alpha-Ti (space group P63/mmc)
functional: DFT (PBEsol)
DOS within ~0.2 eV of EF: 1.068 states/eV per atom
avg. Fermi velocity vF: 2.742 10⁵ m/s
direction-averaged Drude plasma frequency: 3.948 eV
in-plane Drude plasma frequency: 3.913 eV
c-axis unscreened plasma energy: 4.017 eV
ρ0λ averaged over transport directions: 11.36 10⁻¹⁶ Ω m²
measured: plasma energy 2.52 eV (Drude fit by eye to infrared optical constants)

Sr2TiGeO6 (space group Fm-3m)
functional: revPBE
heat of formation: -2.52 eV/atom

tin platinum sulfide (SnPtS4) (space group P2/m), ε_biax = -0.5% in the (100) plane
functional: GW (G0W0@PBE)
calculated minimum direct band gap: 1.796 eV

Ga5PAs4 (space group R3m), ε_biax = +1% in the (0001) plane
functional: DFT (PBEsol)
atomic volume: 22.5 Å^3/atom

Zn2Sn3O8 (space group P63mc), -3% biaxial strain in the (0001) plane, other dimensions held
functional: DFT (PBEsol)
electron effective mass: 0.24 m_0

Cd3SiGe2N6 (space group C2/m), on the lattice of Zn3SiGe2N6
functional: DFT (LDA)
calculated minimum direct band gap: 1.779 eV

TiWCN (space group P3m1)
functional: PET-MAD-S 1.6 (machine-learned potential)
compression modulus: 285 GPa

WMoSe4 (space group Pmma), +1% biaxial strain in the (001) plane
functional: PBE+D3(BJ)
remark: doubtful
ε∞ (isotropic average): 13.41
n_avg (long-wavelength limit, mean over directions): 3.663

indium aluminum arsenide (InAl2As3) (space group P3m1)
functional: DFT (PBEsol)
θD^el: 318.0 K

ScSbSeTe2, 2D slab
functional: DFT (r2SCAN)
EA: 4.62 eV

K2ClBr (space group R-3m)
functional: GW (G0W0@PBE)
calculated electronic band gap: 7.29 eV

In2NAs (space group Pmn21)
functional: PBE+D3(BJ)
remark: without LO-TO splitting
top zone-centre optical mode: 469 1/cm

tungsten molybdenum rhenium sulfide (W2MoReS8) (space group P-6m2), under 0.5 GPa
functional: GFN1-xTB (tight binding)
remark: doubtful: it relaxed to a cell whose proportions differ from the given one's by over 8%
atomic volume: 17.1 Å^3/atom

intermetallic RhCo (space group P63/mmc)
functional: DFT (PBEsol)
cell parameter a: 2.610 Å
c-axis length: 8.313 Å
ρ: 10.96 g/cm^3
mean nearest-neighbour distance: 2.567 Å

intermetallic Co2MoAl (space group Fm-3m)
functional: DFT (PBEsol)
calculated electronic band gap: 0.00 eV

tantalum niobium carbide (TaNbC) (space group P2/m)
functional: DFT (PBEsol)
minimum distance from C to its nearest neighbors: 2.177 Å
maximum distance from C to its first-shell neighbors: 2.180 Å

hafnium zirconium titanium nitride (Hf2ZrTiN4) (space group P2/m), ε_biax = +2% in the (001) plane
functional: DFT (PBEsol)
cell parameter a: 5.561 Å
unit-cell edge length b: 3.221 Å
c-axis length: 5.391 Å
ρ: 10.12 g/cm^3
mean nearest-neighbour distance: 2.238 Å
minimum distance from Hf to its nearest neighbors: 2.231 Å

indium gallium nitride (InGa2N3) (space group P3m1), ε_biax = +3% in the (0001) plane
functional: PET-OMAD-S+D3(BJ) (machine-learned potential)
energy relative to the unstrained structure: 21.69 meV atom⁻¹
average in-plane stress (σxx + σyy)/2 (tensile > 0): 8.825 GPa

palladium nickel silicide (PdNiSi) (space group P-62m), uniaxial strain ε = +4.5% along [0001]
functional: DFT (PBEsol)
DOS within ~0.2 eV of EF: 0.271 states/eV per atom
uniaxial tensile stress (negative in compression): 3.724 GPa

TiSiC2 (space group R3m)
functional: hybrid DFT (HSE06)
calculated minimum direct band gap: 2.238 eV

cubic CaRuO3 (space group Pm-3m), under 2.5 GPa
functional: BLYP
atomic volume: 12.3 Å^3/atom
measured: CaRuO3 (Pnma) at ambient pressure: volume 11.29 Å³/atom (diffraction)

Mg2SnSiO6 (space group R3), +1.5% uniaxial strain along [0001]
functional: HSE06@PBE
calculated minimum direct band gap: 5.362 eV

Cs4PF (space group Pmn21), ε_biax = +3% in the (001) plane
functional: DFT (LDA)
DOS within ~0.4 eV of EF: 0.350 states/eV per atom

iridium vanadium oxide (IrV3O6) (space group R3m), ε_biax = +3% in the (0001) plane
functional: DFT (PBE)
calculated electronic band gap: 0.00 eV